Calculated properties

[rev-vdW-DF2] awaruite (Ni3Fe), under biaxial strain of +1% in the (001) plane: volume = 11 Å^3/atom [experimental value: unstrained Ni3Fe (Pm-3m): volume = 11.14 Å³/atom (diffraction)]
[CHGNet 0.3.0 (machine-learned potential)] TaNbN2 (C2/m), -1.6% uniaxial strain along [100]: volume = 11 Å^3/atom
[r2SCAN] LaYSc2O6 (P-3m1), -1.5% biaxial strain in the (0001) plane: volume = 14 Å^3/atom
[PET-OMat-S (machine-learned potential)] tungsten phosphide (Fm-3m, no. 225): volume = 15 Å^3/atom [experimental value: WP (Pnma): volume = 14.39 Å³/atom (diffraction)]
[GFN1-xTB (tight binding)] CoNi2Si6 (P-3m1, no. 164), uniaxial [0001] strain of +1.2%: volume = 14 Å^3/atom
[PBE] HfZrN2 (P4/mmm, no. 123), external pressure of 3 GPa: volume = 12 Å^3/atom
[r2SCAN+SOC] scheelite-type silver pertechnetate: volume = 14 Å^3/atom [experimental value: volume = 13.84 Å³/atom (100 K, diffraction)]
[PBEsol] ilmenite-type MnNiO3, under biaxial strain of -2.4% in the (11-20) plane: volume = 9 Å^3/atom
[PBEsol] MnFeCo3Ni3 (P-4m2, no. 115): volume = 11 Å^3/atom
[PET-OMat-S (machine-learned potential)] Bi2RuAlO6 (Fm-3m), at 4 GPa: volume = 11 Å^3/atom
[PBEsol] Li2SbNbO6 (P4/m, no. 83): volume = 11 Å^3/atom
[PBE] PdNiAuZn (P4/nmm, no. 129): volume = 14 Å^3/atom